Formula	Symmetry	Method	Result	expt.
Cu$_{4}$CdCaO$_{6}$	Pmm2	r²SCAN	ρ 5.786 g/cm^3; average nearest-neighbor distance 1.940 Å; length of lattice vector a 4.032 Å; lattice parameter b 10.11 Å; c 3.539 Å; Cd-site bond length averaged over the 8 nearest neighbours 2.553 Å	-
lithium superoxide	Fm-3m	r²SCAN	ρ 2.713 g/cm^3; average nearest-neighbor distance 1.978 Å; length of lattice vector a 4.568 Å; smallest separation between any lithium atom and another atom 1.978 Å	a = 4.689 Å (diffraction)
PbSn$_{3}$Pd$_{2}$Ca$_{2}$	Cm	r²SCAN	ρ 7.463 g/cm^3; average nearest-neighbor distance 2.865 Å; length of lattice vector a 11.27 Å; lattice parameter b 4.480 Å; c 7.544 Å; interaxial angle β in the conventional cell 90.25 degrees	-
NaCl-type zinc(II) sulfide	-	r²SCAN	ρ 4.990 g/cm^3; average nearest-neighbor distance 2.531 Å; length of lattice vector a 5.062 Å; Zn-site bond length averaged over the 6 nearest neighbours 2.531 Å	ZnS (phase not stated): density = 4.09 g/cm³ (298 K, CVD)
BiTe2	C2/m	r²SCAN	ρ 6.993 g/cm^3; average nearest-neighbor distance 2.861 Å; length of lattice vector a 16.21 Å; lattice parameter b 4.504 Å; c 6.269 Å; interaxial angle β in the conventional cell 105.6 degrees	-
silicon(IV) sulfide	Pa-3	r²SCAN+D3(BJ)	ρ 3.317 g/cm^3; average nearest-neighbor distance 2.329 Å; length of lattice vector a 5.694 Å; smallest separation between any silicon atom and another atom 2.329 Å	SiS2 (orthorhombic, Ibam): density = 2.04 g/cm³
Ge$_{5}$MgSe$_{4}$Te$_{2}$	Pmm2	r²SCAN	ρ 5.449 g/cm^3; average nearest-neighbor distance 2.776 Å; length of lattice vector a 3.699 Å; lattice parameter b 11.97 Å; c 6.597 Å; Mg-site bond length averaged over the 6 nearest neighbours 2.929 Å	-
Sr$_{3}$As$_{2}$O$_{8}$	R-3m	r²SCAN	ρ 4.929 g/cm^3; average nearest-neighbor distance 1.874 Å; length of lattice vector a 5.601 Å; c 20.11 Å; As-site bond length averaged over the 4 nearest neighbours 1.698 Å	-